First-principles data

Crystal; Symmetry; System; lab value; Theory; Remark; Result
PdCo; No. 187; uniaxial strain ∥ [11-20]: -1.2%; unstrained Pd0.5Co0.5 (alloy): band gap 0 eV (metallic, no gap); RPBE; -; calculated VBM–CBM gap 0.00 eV
HfTiO4; C2/m; C2/m order with 75% unlike pairs; HfTiO4 (orthorhombic alpha-PbO2 type, disordered, Pbcn): formation enthalpy -2034 kJ/mol, or -3.513 eV/atom (powder, 298 K, oxide-melt solution calorimetry with tabulated oxide enthalpies); DFT-PBE; -; formation enthalpy -3.23 eV/atom
Zr3TaC2Ge2; No. 35; -; -; DFT-PBEsol; doubtful: it includes the strain energy of another functional's geometry; formation enthalpy -0.04 eV/atom
MnCu2; Pnma; +3% uniaxial strain along [100]; -; SevenNet-0 (machine-learned potential); doubtful: it relaxed to a cell whose proportions differ from the given one's by over 8%; "E_strain 2.755 meV per atom; σ (uniaxial, tension positive) 2.115 GPa"
GeSb2SeTe3; -; ultrathin sheet, uniaxially strained in-plane by +3.6%, normal to a shortest lattice vector; -; DFT-PBEsol; -; calculated VBM–CBM gap 0.36 eV
MoNbGe2Si2; No. 22; uniaxial strain ∥ [100]: -2.25%, transverse dimensions constant; -; CHGNet 0.3.0 (machine-learned potential); -; "E_strain 4.889 meV per atom; σ (uniaxial, tension positive) -4.722 GPa"
IrNiGeSi; Pmc21; -1.5% uniaxial strain along [010], other dimensions held; -; DFT-PBEsol; -; "⟨d_NN⟩ 2.344 Å; shortest center-to-vertex distance in the Ge coordination polyhedron 2.335 Å; maximum first-shell Ge–neighbour separation r_max 2.756 Å"
Bi3SbSe3Te3; No. 160; +4.5% shear, axes [11-20] and [1-100]; -; DFT (LDA); doubtful: the gap is so narrow that the bands may be crossed or inverted; calculated minimum direct energy gap 0.087 eV
Ti2GeO6; No. 21; uniaxial strain ∥ [100]: -1.2%; -; rigid-ion Morse (force field); -; mean atomic volume 18.4 A^3/atom
Nb2CoMn2O8; No. 15; -; -; PBE+U; -; highest spin magnetic moment among all atomic sites 4.570 μB
C; Fd-3m; +3.6% biaxial strain in the (001) plane, other dimensions held; -; DFT-PBEsol; -; min. optical phonon freq. at Γ (imag. as negative) 1210 cm-1
LaYAl2O6; P4/mmm; +1.6% uniaxial strain along [001], other dimensions held; -; PBE0@PBE; -; calculated VBM–CBM gap 5.43 eV
rock-salt RbF; Fm-3m; -; volume 22.43 Å³/atom (diffraction); DFT-PBEsol; -; mean atomic volume 22.0 A^3/atom
Mn2SeSO8; No. 38; ↑↓↑↓ spin stacking of (100) planes; -; PBE0; -; "calculated minimum direct energy gap 5.242 eV; highest spin magnetic moment among all atomic sites 4.600 μB"
cadmium monoantimonide; No. 61; (001)-plane biaxial strain: +1.5%, cell clamped out of plane; -; DFT-PBE; -; "E_strain 3.750 meV per atom; mean in-plane normal stress in the tension-positive convention 1.276 GPa"
AlGa2YAs4; No. 6; -; -; MACE-MPA-0 (machine-learned potential); -; min. optical phonon freq. at Γ (imag. as negative) 14.15 cm-1